We ran LDA on S4SnTe2Ti2 (Cm, no. 8) and found that its density of states within about 0.4 eV of the Fermi energy is 0.332 states/eV per atom.
When niobium-site arsenic in AlCNb2 MAX phase (site fraction 1/16) is calculated with r²SCAN, the density of states within about 0.4 eV of the Fermi energy is 0.370 states/eV per atom.
We ran HSE06 on the (100) facet of O6ScTaZr (P4_2nm, no. 102) (t_film = 7.2 Å) and found that its calculated Eg is 5.05 eV.
We ran HISS on the (10-10) facet of AlTe2Y6 (P-62m, no. 189) (t_film = 7.1 Å) and found that its work function φ is 2.88 eV.
When a neutral vacant platinum site in PtSi2Zr (P2_1/m, no. 11) (32-atom cell, chemical potentials of the pure elements) is calculated with HSE06 (remark: doubtful: it includes the strain energy of another functional's geometry), the formation energy E_f is 3.63 eV.
We ran r²SCAN on the (110) surface of MnCo4 (I4/m) (7.7 Å film) and found that its work function φ is 4.52 eV.
When the (110) facet of IrNiO4 (I4_1md, no. 109) (t_film = 6.6 Å) is calculated with LDA (remark: doubtful), the work function φ is 6.62 eV.
When the (100) facet of CaGa3Mg (I-4m2, no. 119) (t_film = 4.2 Å) is calculated with AM05, the work function φ is 2.87 eV.
We ran HSE03 on PuOs2Si2 (I4/mmm) and found that its density of states within about 0.2 eV of the Fermi energy is 0.453 states/eV per atom, its spin polarisation near the Fermi level is 2.57 % and its largest atomic spin magnetic moment is 4.798 μ_B.
When C2Ta3 (R-3c, no. 167) is calculated with GGA-PBEsol, the average volume per atom is 12.6 Å^3/atom.
We ran rVV10 on gallium-site zinc (site 2 of 8) in Ga8S3Se5 (P3m1, no. 156) (site fraction 1/24) (remark: doubtful) and found that its cell spin magnetic moment is 0.122 μ_B and its largest atomic spin magnetic moment is 0.011 μ_B.
When rhenium-site indium in Nb2ReSe8W (Pmm2, no. 25) (site fraction 1/4) is calculated with HSE06+D3(BJ) (remark: doubtful: the cell isn't fully relaxed), the density of states within about 0.4 eV of the Fermi energy is 0.179 states/eV per atom, the spin polarisation near the Fermi level is -44.71 %, the cell spin magnetic moment is 6.01 μ_B and the largest atomic spin magnetic moment is 0.568 μ_B.
We ran r²SCAN on Sc3HfC2S2 (P3m1) and found that its density of states within about 0.4 eV of the Fermi energy is 0.257 states/eV per atom.
When the (100) facet of Si2V2W (P4/mbm, no. 127) (t_film = 12.9 Å) is calculated with LDA (remark: doubtful: it includes the strain energy of another functional's geometry), the surface energy per unit area is 2.82 J/m^2.
We ran HSE06 on the (110) facet of Al5CoPd4 (P4/mmm, no. 123) (t_film = 4.2 Å) and found that its total magnetic moment per atom is 0.17 μB per atom.
We ran GGA-PBEsol on β-YF3-type gadolinium fluoride and found that its total magnetic moment per atom is 1.75 μB per atom. As measured, it has a saturation moment per atom of 1.75 μB (powder, 2 K, VSM magnetometry).